Simulation summary

formula, space group, case, functional, remark, result, observed
ErCoAgB2, #119, -, PBEsol, -, net spin moment 0.53 μ_B/atom, -
WSiC2, #186, -, PET-OMat-S (machine-learned potential), -, lowest ω_opt(Γ) (< 0 if imaginary) 57.04 1/cm, -
Mg4TeSe3, P-43m, -, PBE, -, mean atomic volume 28.6 Å³ per atom, -
ordered CdCl1.5Br0.5, #156, -, PBE+D3(BJ), without LO-TO splitting, highest optical phonon frequency at Γ 227 1/cm, -
calcite-type FeBO3, -, FM spin arrangement, LDA, -, net spin moment 0.84 μ_B/atom, -
Zr5NbN6, #164, -, PBE+SOC, -, average DOS within approximately ±0.4 eV of the Fermi level 0.355 states/eV per atom, -
L12 Pd3Fe, -, -, PET-OMat-S (machine-learned potential), -, mean atomic volume 14.7 Å³ per atom, -
B20 NiSi, P213, -, LDA, -, mean atomic volume 10.9 Å³ per atom, NiSi (Pnma): volume 12.10 Å³/atom (diffraction)